{"compound": "Al6PAs5", "space_group": "P-4m2, No. 115", "system": "P = 1 GPa", "method": "evGW0@r2SCAN", "theoretical energy band gap [eV]": 1.99}
{"compound": "WN2", "space_group": "P-6m2, No. 187", "system": "(10-10)-plane biaxial strain: -2.4%", "method": "r2SCAN meta-GGA", "energy relative to the unstrained structure [meV/atom]": 32.36, "mean in-plane normal stress in the tension-positive convention [GPa]": -23.43}
{"compound": "GeTe2", "space_group": "P63mc, No. 186", "method": "HSE06 hybrid DFT", "remark": "doubtful: it includes the strain energy of another functional's geometry", "heat of formation [eV atom⁻¹]": 0.11}
{"compound": "Ta6NiPt3", "space_group": "Amm2, No. 38", "method": "r2SCAN meta-GGA", "electronic density of states near the Fermi level (within about 0.4 eV) [states/eV per atom]": 0.748, "Γ-point frequency of the computational cell's topmost phonon branch [cm-1]": 181.8, "alloy formation enthalpy from the I4/mmm parent compounds Ta3Ni2 and Ta3Pt2 [meV/atom]": 1.868}
{"compound": "ScAlCO", "space_group": "P63mc, No. 186", "system": "+1.6% strain applied along the [1-100] axis", "method": "DD-RSH-CAM", "theoretical minimum vertical band gap [eV]": 3.664}
{"compound": "HfZrTiSe6", "space_group": "P312, No. 149", "method": "BEEF-vdW", "remark": "without LO-TO splitting", "highest optical phonon frequency at Γ [cm-1]": 247}
{"compound": "YVO4", "space_group": "I41/amd, No. 141", "system": "ε_biax = -4.5% in the (001) plane, all other strains zero", "method": "TM", "energy relative to the unstrained structure [meV/atom]": 61.97, "mean in-plane normal stress in the tension-positive convention [GPa]": -18.29}
{"compound": "ScZnCoGa", "space_group": "F-43m, No. 216", "method": "GGA-PBEsol", "frequency of the lowest Γ-point optical mode (negative values denote imaginary frequencies) [cm-1]": 104.2, "electron-phonon coupling constant λ": 0.639, "conduction-electron mean free path at 300 K [nm]": 2.526}
{"compound": "rock-salt ZnO", "space_group": "Fm-3m, No. 225", "method": "DFT-LDA", "mean atomic volume [Å^3/atom]": 9.4, "expt.": "ZnO (P63mc): volume 11.80 Å³/atom (diffraction)"}
{"compound": "NiPSe3", "space_group": "C2/m, No. 12", "system": "ε_biax = +3.6% in the (001) plane, all other strains zero", "method": "DFT-LDA", "remark": "not the ground state", "electronic density of states near the Fermi level (within about 0.2 eV) [states/eV per atom]": 0.718, "electron spin polarization in an energy window around E_F [%]": 5.42, "highest spin magnetic moment among all atomic sites [μ_B]": 0.781}
{"compound": "zinc-blende HgSe", "space_group": "F-43m", "method": "r2SCAN+rVV10+SOC", "theoretical energy band gap [eV]": 0.00, "expt.": "band gap 0.0 eV (zero-gap material)"}
{"compound": "FrCsAgAlCl6", "space_group": "F-43m, No. 216", "method": "HSE06+BSE", "lowest direct exciton binding energy [eV]": 0.839, "real part of the complex refractive index at 589 nm with excitonic effects": 1.915}